Computed values

PBE+D3(BJ) run on Bi2Te3 (R-3m), sheet, 1 layer finished: hole conductivity effective mass (directional harmonic mean) = 0.575 m_e
DFT (PBEsol) run on As1 Li1 N4 Na1 P1(100) (#82), 9.9 Å film finished: specific surface energy = 1.75 J m⁻²
PET-OMat-S (machine-learned potential) run on Ge1 N4 Si2 (#6), V_Ge⁰ center (site 2 of 2), 28-atom cell, from the pure elements finished: ΔEf = 8.54 eV
DFT (PBEsol) run on Ni1 Ru1 Si2(001) (#4), 13.7 Å film finished: vacuum work function = 4.43 eV
DFT (PBE) run on L11 PtCo(112̄0), 8.1 Å film finished: vacuum work function = 4.85 eV
DFT (r2SCAN) run on Ge2 Mg1 Y2 (#127) finished: density of states N(E) averaged over approximately EF ± 0.4 eV = 0.255 states/eV per atom
DFT (PBE) run on Ge1 O8 Si1 Sn2 (#1) (remark: doubtful) finished: avg. distance from Ge to its 4 NNs = 1.762 Å
DFT (PBE) run on titanium hydride (TiH₂), slab cut parallel to the (111) plane, about 10 Å thick finished: unit-cell edge length a = 3.127 Å, thickness t measured between outermost atomic centres = 9.440 Å
DFT-LDA run on manganese disulfide (MnS₂) (#205), (001) slab, 5.5 Å film (remark: doubtful: it includes the strain energy of another functional's geometry) finished: specific surface energy = 1.33 J m⁻²
DFT (PBE) run on Hf1 Mg1(112̄0) (#187), 9.1 Å film finished: average nearest-neighbor distance = 2.950 Å, film thickness measured between the outermost atomic centers = 7.807 Å, minimum interatomic distance = 2.838 Å
r²SCAN+SOC run on A15 Nb₃Ga, Hᵢ⁰ center, 32-atom cell, Nb-rich (remark: doubtful: it includes the strain energy of another functional's geometry) finished: ΔEf = -0.33 eV
SCAN run on 211 MAX phase vanadium aluminum carbide, Hg_Al center, 1 in 8 finished: density of states N(E) averaged over approximately EF ± 0.4 eV = 0.569 states/eV per atom
AM05 run on Ni1 Ru1 (#123) finished: density of states N(E) averaged over approximately EF ± 0.2 eV = 1.448 states/eV per atom
DFT (PBEsol) run on lithium fluoride (LiF) finished: mean atomic volume = 8.0 Å3/atom; vs observed: volume = 8.17 Å³/atom (diffraction)
MACE-MPA-0+D3(BJ) (machine-learned potential) run on Al1 Ga1 In2 S2 Se2 (#6) finished: Hill-averaged shear modulus GH = 18.97 GPa, Hill-averaged Young's modulus = 47.15 GPa, highest Γ-point phonon frequency of the simulation cell = 366.8 cm^-1, InGaSSe–InAlSSe mixing energy (Pm endmembers as reference) = -16.99 meV/atom, Poisson's ratio νH in the Hill approximation = 0.243
PBE+D3(BJ) run on Al2 As1 P1 (#156), Zn_Al center (site 5 of 6), 1 in 18 (remark: doubtful: it includes the strain energy of another functional's geometry) finished: ΔE_sub = 1.24 eV